B2 AuCd (Pm-3m), +0.5% biaxial strain in the (110) plane
functional: DFT (r2SCAN)
V/N: 19 A^3/atom
observed: unstrained AuCd (Pm-3m): volume = 18.30 Å³/atom (diffraction)

SnWSe4 (#187)
functional: DFT (LDA)
stiffness matrix element C33: 59.40 GPa
stiffness matrix element C44: 10.32 GPa
polycrystalline Poisson's ratio ν (Hill average): 0.328

MoWO6 (#103), -1% biaxial strain parallel to (100)
functional: DFT-PBEsol
E_strain: 1.451 meV per atom
average in-plane stress (σxx + σyy)/2 (tensile > 0): -1.761 GPa

Au3NaSe2 (#164)
functional: PBEsol+D3(BJ)
conduction-band effective mass: 0.22 m_e

cubic BaTiO3 (Pm-3m)
functional: vdW-DF-cx
remark: without LO-TO splitting
maximum zone-center phonon frequency (no LO-TO splitting): 471 cm⁻¹
observed: BaTiO3 (tetragonal perovskite, P4mm): highest zone-centre phonon = 520 cm⁻¹ (powder, 300 K, Raman spectroscopy)

CaCu5-type Cu5Sr, -2% biaxial strain parallel to (0001)
functional: DFT-PBEsol
out-of-plane strain ε⊥ for the (0001) orientation: 2.033 %

TeSe3 (#123), uniaxial ε_[001] = +1.6%, ε⊥ = 0
functional: r²SCAN+D3(BJ)
density of states N(E) averaged over approximately EF ± 0.2 eV: 0.509 states/eV per atom
longitudinal stress in uniaxial tension (+) or compression (−): 1.704 GPa

NbScCa2O6 (#25)
functional: DFT-PBEsol
theoretical density: 3.994 g/cm³
average nearest-neighbor distance: 2.001 Å
lattice constant a: 3.936 Å
cell length b: 7.900 Å
c lattice constant: 4.199 Å
mean Sc-site bond distance (CN = 5): 2.028 Å

Mg14SiBi (#38), +0.75% biaxial strain parallel to (001)
functional: DFT-PBE
V/N: 23 A^3/atom

SnGeSi6 (#111)
functional: SCAN
formation energy: 0.1 eV atom⁻¹

InZr2C MAX phase (#194)
functional: DFT (r2SCAN)
density of states N(E) averaged over approximately EF ± 0.2 eV: 0.259 states/eV per atom

titanium orthosilicate (#12)
functional: PET-MAD-S 1.6+D3(BJ) (machine-learned potential)
V/N: 10 A^3/atom

Ni2Co2GeSi3 (#6), -4.5% biaxial strain parallel to (100)
functional: MACE-MPA-0 (machine-learned potential)
E_strain: 42.16 meV per atom
average in-plane stress (σxx + σyy)/2 (tensile > 0): -12.43 GPa

spinel Rh2MgO4 (#227), uniaxial ε_[001] = -3%, ε⊥ = 0
functional: DFT-PBE
calculated minimum direct band gap: 1.114 eV

Al3In2Sc2N7 (#160), -1% biaxial strain parallel to (0001)
functional: DFT-PBEsol
conduction-band effective mass: 0.51 m_e

SnCu2Ag (#31), +1% (001) biaxial strain, out-of-plane dimension fixed
functional: DFT (LDA)
calculated band gap: 0.0 eV

Al2GaInN4 (#6), +1.5% [001]/[010] shear strain
functional: DFT-PBE
average nearest-neighbor distance: 1.936 Å
shortest center-to-vertex distance in the Al coordination polyhedron: 1.854 Å
largest Al–ligand distance in the first coordination shell: 1.965 Å

InBe3 (#187)
functional: DFT-PBEsol
V/N: 13 A^3/atom

BiCuO3 (#167), under 6 GPa pressure
functional: PET-OMat-S (machine-learned potential)
V/N: 13 A^3/atom

zinc-blende ZnO
functional: rigid-ion Morse (force field)
energy per atom referenced to the P42/mnm structure: -3.03 meV per atom

GeSi3O8 (#5), +1% (001) biaxial strain, out-of-plane dimension fixed
functional: DFT-PBE
calculated band gap: 4.6 eV

GdSm (#194)
functional: MACE-MPA-0 (machine-learned potential)
stiffness matrix element C44: 22.33 GPa
polycrystalline Poisson's ratio ν (Hill average): 0.249
longitudinal wave velocity of the polycrystalline aggregate: 3.048 km/s
polycrystalline shear wave velocity: 1.763 km/s
θD from elastic constants: 181.3 K

CoPb2N2 (#139)
functional: MACE-MPA-0 (machine-learned potential)
remark: not the ground state
formation energy: 0.6 eV atom⁻¹

TiSnBa2O6 (#25)
functional: rigid-ion Morse (force field)
remark: doubtful
V/N: 13 A^3/atom